Computed values

At the r2SCAN+rVV10 level, the barium platinum telluride Ba$_2$PtTe [R$\bar{3}$m, rhombohedral] shows a ΔE$_f$ of -1.36 eV per atom.
At the r2SCAN level, the Ca-Mg-Ni compound CaMgNi$_4$ [F$\bar{4}$3m, cubic] shows a D$_{calc}$ of 5.93 g/cm³, a decomposition energy ΔE$_d$ (compound minus competing phases) of 5 meV/atom, a cohesive energy per atom of 3.87 eV per atom and a DOS at E$_F$ of 0.71 per eV per atom.
Experiment gives GdRu2SiC (Cmcm) a volume of 15.17 Å³/atom (293 K, diffraction). At the PBE level, GdRu2SiC [Cmcm] shows a volume per atom of 15.3 Å³ per atom.
According to r2SCAN, Rb3CoS3 [C2/m] has a D$_{calc}$ of 3.14 g/cm³, a decomposition energy ΔE$_d$ (compound minus competing phases) of 6 meV/atom and a cohesive energy per atom of 3.31 eV per atom.
According to r2SCAN+U, the lithium vanadium oxide Li$_3$V$_2$O$_5$ [P2$_1$/m, monoclinic] has a volume per atom of 8.7 Å³ per atom.
According to HSE06, Sc2ClF5 [P2/m] has a computed E$_g$^dir of 6.10 eV.
According to r2SCAN, BaB$_2$O$_3$F$_2$ [P31m, trigonal] (gap: HSE06, wavelength: 589, thickness: 500) has a computed Kane energy E$_P$ of the lowest direct interband transition of 0.06 eV.
At the PBE level, clinopyroxene CaMgSi$_2$O$_6$ (treated as non-magnetic) shows a computed E$_g$^dir of 4.97 eV.
According to PBE, the barium palladium silicide BaPdSi [P2$_1$3, cubic] has a magnetic moment of 0.00 Bohr magnetons per atom.
At the diffusion Monte Carlo on cohesion (with LDA's fixed nodes) level, Sc$_2$SeS$_2$ [Immm, orthorhombic] shows an E$_{coh}$ (DMC) of 5.24 eV per atom.
According to HSE06, the silver indium tin sulfide AgInSnS$_4$ [Imma, orthorhombic] has a computed E$_g$^dir of 1.62 eV.
At the PBE level, YB$_3$O$_6$ [Ibam, orthorhombic] shows a magnetic moment of 0.00 Bohr magnetons per atom.
At the r2SCAN+D4 level, the thorium zinc hydride Th$_2$ZnH$_4$ [I4/mcm, tetragonal] shows a volume per atom of 13.2 Å³ per atom.
According to r2SCAN+rVV10, K$_2$ZnPo$_2$ [Ibam, orthorhombic] has a ΔE$_f$ of -0.84 eV per atom.
According to r2SCAN+rVV10, the chromium niobium iodide CrNbI$_6$ [P$\bar{3}$1m, trigonal] has a volume per atom of 36.4 Å³ per atom.
As measured, Lu2O2S (P-3m1) has an optical gap of 4.48 eV (at an unstated temperature, by diffuse reflectance, on a powder). At the G0W0 from r2SCAN level, Lu$_2$O$_2$S [P6$_3$/mmc, hexagonal] shows a lowest direct QP gap from one-shot GW starting from r2SCAN of 4.61 eV and a difference between the direct and fundamental band gaps (G0W0 from r2SCAN) of 0.00 eV.
According to HSE06, LaPI [P2$_1$/c, monoclinic] has a computed energy band gap of 1.56 eV.
According to r2SCAN+U, with Eu²⁺ and U = 5 eV, EuClF [P$\bar{6}$2m, hexagonal] has an E$_g$ (r2SCAN+U, 4f electrons included) of 2.86 eV.
According to r2SCAN, Zr$_2$BS [R$\bar{3}$m, rhombohedral] has a ΔE$_f$ of -1.36 eV per atom.
In the lab, HfCo3 (C15, Fd-3m) shows a saturation moment per atom of 0.09 μB. According to PBE, the Hf-Co compound HfCo$_3$ [Pm$\bar{3}$m, cubic] has a magnetic moment of 0.68 Bohr magnetons per atom.
According to HSE06, the potassium yttrium zinc oxide KYZnO$_3$ [P6$_3$mc, hexagonal] has a volume per atom of 14.7 Å³ per atom.
According to r2SCAN+rVV10, ordered Hg$_{0.5}$Cd$_{0.5}$Te [R3m, rhombohedral] has a magnetic moment of 0.00 Bohr magnetons per atom.
At the r2SCAN+rVV10 level, CrGeO$_4$ [I4$_1$md, tetragonal] shows a ΔE$_f$ of -2.05 eV per atom.
At the r2SCAN level, the manganese uranium nitride MnU$_2$N$_2$ [I4/mmm, tetragonal] shows a magnetic moment of 0.43 Bohr magnetons per atom.